Simulation summary

According to GW (G0W0 from HSE06), neutral antisite In on the Al sublattice in In₃AlAs₄ (Amm2, #38) (32 atoms per supercell) has a calculated largest gap near EF of 0.861 eV and a calculated highest occupied to lowest unoccupied eigenvalue gap of 0.861 eV. At the r²SCAN+D3(BJ)-ATM level, Hf₃Zr₂SSe₉ (P3m1, #156) shows a calculated largest gap near EF of 0.678 eV and a calculated highest occupied to lowest unoccupied eigenvalue gap of 0.678 eV. At the r²SCAN+rVV10 level, Se replacing S (site 1 of 2) in SnS (P4/m, #83) (1-in-16 replacement) shows a calculated largest gap near EF of 0.532 eV and a calculated highest occupied to lowest unoccupied eigenvalue gap of 0.532 eV. Experimentally, undoped SnS (Pnma) has a band gap of 1.08 eV (300 K, optical absorption). At the HSE06 level, Co replacing Ti in geikielite (MgTiO₃) (R3̄, #148) (1-in-8 replacement) shows a calculated largest gap near EF of 2.560 eV, a calculated highest occupied to lowest unoccupied eigenvalue gap of 2.560 eV, a total spin magnetic moment of the cell of 5 μ_B and a largest local spin magnetic moment μ_spin of 3.324 μ_B. As measured, undoped MgTiO3 (R-3) has a band gap of 3.7 eV (298 K). According to r²SCAN-L, a neutral Zn vacancy (site 1 of 3) in MgZn3O4 (P21/m) (32-atom cell) has a calculated largest gap near EF of 2.084 eV and a calculated highest occupied to lowest unoccupied eigenvalue gap of 0.000 eV. In the lab, MgZn3O4 (alloy, P63mc) shows a band gap of 3.83 eV (film, optical absorption). According to DD-r²SCANH, Si substituting for Sn in Cu2ZnSnS4 (I-4) (20% Si) has a calculated largest gap near EF of 1.567 eV and a calculated highest occupied to lowest unoccupied eigenvalue gap of 1.567 eV. At the CAM-B3LYP level, SnGe₃Se₈ (C2, #5) shows a calculated largest gap near EF of 5.128 eV and a calculated highest occupied to lowest unoccupied eigenvalue gap of 5.128 eV. At the HSE06 level, Co substituting for Rh in AgRhF4 (P21/c) (1 in 4) (remark: doubtful) shows a calculated largest gap near EF of 1.787 eV. At the HSE06 level, Cd₂Zn₄S₃Se₃ (P3m1, #156) shows a calculated largest gap near EF of 1.711 eV and a calculated highest occupied to lowest unoccupied eigenvalue gap of 1.711 eV. According to r²SCAN+D3(BJ)-ATM, Ru replacing Zn in kesterite Cu₂ZnGeS₄ (1-in-4 replacement) has a calculated largest gap near EF of 0.259 eV and a calculated highest occupied to lowest unoccupied eigenvalue gap of 0.000 eV. Measurements on undoped Cu2ZnGeS4 (I-4) find a band gap of 2.07 eV (300 K, optical transmission). According to DD-r²SCANH, Be replacing Zn in 2H-ZnSe (1-in-24 replacement) has a calculated largest gap near EF of 3.035 eV and a calculated highest occupied to lowest unoccupied eigenvalue gap of 3.035 eV. Measurements on undoped ZnSe (wurtzite, P63mc) find a band gap of 2.8 eV (0 K, direct). At the HSE06 level, a neutral W vacancy in LiFeW₂O₈ (C2/c, #15) (48 atoms per supercell) (remark: not the ground state) shows a calculated largest gap near EF of 1.443 eV, a calculated highest occupied to lowest unoccupied eigenvalue gap of 1.443 eV, a total spin magnetic moment of the cell of 14 μ_B and a largest local spin magnetic moment μ_spin of 3.379 μ_B. According to GW (G0W0 from r²SCAN), the neutral H interstitial in Rb₂Pt₃S₄ (Fmmm, #69) (36 atoms per supercell) (remark: doubtful) has a calculated largest gap near EF of 1.119 eV. According to r²SCAN, neutral antisite Se on the S sublattice in Sr₃SSe₂ (P3̄m1, #164) (24 atoms per supercell) has a calculated largest gap near EF of 2.666 eV and a calculated highest occupied to lowest unoccupied eigenvalue gap of 2.666 eV. At the SCAN+rVV10 level, Mg₄Cd₈Hg₄AsTe₁₅ (P1, #1) shows a calculated largest gap near EF of 0.834 eV and a calculated highest occupied to lowest unoccupied eigenvalue gap of 0.000 eV. According to HSE06, Ta replacing Y in zircon-type YVO₄ (1-in-6 replacement) has a calculated largest gap near EF of 2.729 eV, a calculated highest occupied to lowest unoccupied eigenvalue gap of 0.688 eV, a total spin magnetic moment of the cell of 2 μ_B and a largest local spin magnetic moment μ_spin of 0.899 μ_B. As measured, undoped YVO4 (I41/amd) has a band gap of 3.7 eV (host lattice of activated phosphor). At the HSE06 level, 6H-SiC (P63mc) shows a calculated largest gap near EF of 2.950 eV and a calculated highest occupied to lowest unoccupied eigenvalue gap of 2.950 eV. Experiment gives it a band gap of 2.9 eV (6H). According to N12, Nb replacing Zn in cubic spinel ZnGa₂O₄ (1-in-4 replacement) (remark: doubtful: the moment doesn't fit the electron count, so bands are partly filled on this k-mesh) has a calculated largest gap near EF of 2.705 eV and a calculated highest occupied to lowest unoccupied eigenvalue gap of 0.000 eV. At the r²SCAN level, In replacing Zn (site 2 of 2) in CdHgZnS₃ (Pmm2, #25) (1-in-4 replacement) shows a calculated largest gap near EF of 0.882 eV and a calculated highest occupied to lowest unoccupied eigenvalue gap of 0.000 eV. At the PBEsol level, Al replacing Sn in Cd₃SnTe₄ (I4̄2m, #121) (1-in-4 replacement) shows a calculated largest gap near EF of 0.216 eV and a calculated highest occupied to lowest unoccupied eigenvalue gap of 0.000 eV. At the DD-PBE0 level, the neutral F self-interstitial in FrRuF₆ (R3̄m, #166) (24 atoms per supercell) shows a calculated largest gap near EF of 6.580 eV, a calculated highest occupied to lowest unoccupied eigenvalue gap of 6.580 eV, a total spin magnetic moment of the cell of 10 μ_B and a largest local spin magnetic moment μ_spin of 2.011 μ_B. At the LDA level, Pd substituting for Ca in Ca2Al2O5 (Ima2) (25% Pd) (remark: doubtful) shows a calculated largest gap near EF of 1.643 eV. According to revTPSS, the neutral Ar interstitial in RaMnTeO₆ (P312, #149) (27 atoms per supercell) has a calculated largest gap near EF of 1.514 eV and a calculated highest occupied to lowest unoccupied eigenvalue gap of 1.514 eV. At the r²SCAN level, S replacing N in Sr₃NBi (P6₃/mmc, #194) (1-in-6 replacement) shows a calculated largest gap near EF of 0.793 eV and a calculated highest occupied to lowest unoccupied eigenvalue gap of 0.000 eV. As measured, undoped Sr3NBi (Pm-3m) has a band gap of 0.89 eV (powder, diffuse reflectance). At the r²SCAN+D3(BJ)-ATM level, Pt replacing Ge in Sr₂GeO₄ (P2₁/c, #14) (1-in-4 replacement) shows a calculated largest gap near EF of 2.128 eV and a calculated highest occupied to lowest unoccupied eigenvalue gap of 0.534 eV. According to M05-2X, I replacing Te (site 2 of 2) in W₂S₂SeTe (P3m1, #156) (1-in-6 replacement) (remark: doubtful) has a calculated largest gap near EF of 2.052 eV, a calculated highest occupied to lowest unoccupied eigenvalue gap of 2.052 eV and a total spin magnetic moment of the cell of 1 μ_B. According to HSE06, Ba2V3O9 (P21) (remark: doubtful) has a calculated largest gap near EF of 2.888 eV. At the B3PW91 level, Se replacing Nb in rhombohedral perovskite KNbO₃ (1-in-9 replacement) shows a calculated largest gap near EF of 2.301 eV, a calculated highest occupied to lowest unoccupied eigenvalue gap of 1.816 eV, a total spin magnetic moment of the cell of 1 μ_B and a largest local spin magnetic moment μ_spin of 0.233 μ_B. According to DD-r²SCANH, a neutral O interstitial in Cd2GeSe4 (I-4) (35-atom cell) has a calculated largest gap near EF of 2.228 eV and a calculated highest occupied to lowest unoccupied eigenvalue gap of 2.228 eV. At the r²SCANh level, neutral antisite As on the P sublattice (site 3 of 4) in InGa₅P₄As₂ (Cm, #8) (36 atoms per supercell) shows a calculated largest gap near EF of 1.791 eV and a calculated highest occupied to lowest unoccupied eigenvalue gap of 1.791 eV. According to HSE06, Pb replacing Hg in Cd₂HgTe₃ (Cc, #9) (1-in-6 replacement) has a calculated largest gap near EF of 0.806 eV and a calculated highest occupied to lowest unoccupied eigenvalue gap of 0.806 eV. At the HISS level, Ga substituting for Zn in ZnAl2Te4 (P-42m) (1 in 4) shows a calculated largest gap near EF of 1.607 eV and a calculated highest occupied to lowest unoccupied eigenvalue gap of 0.000 eV.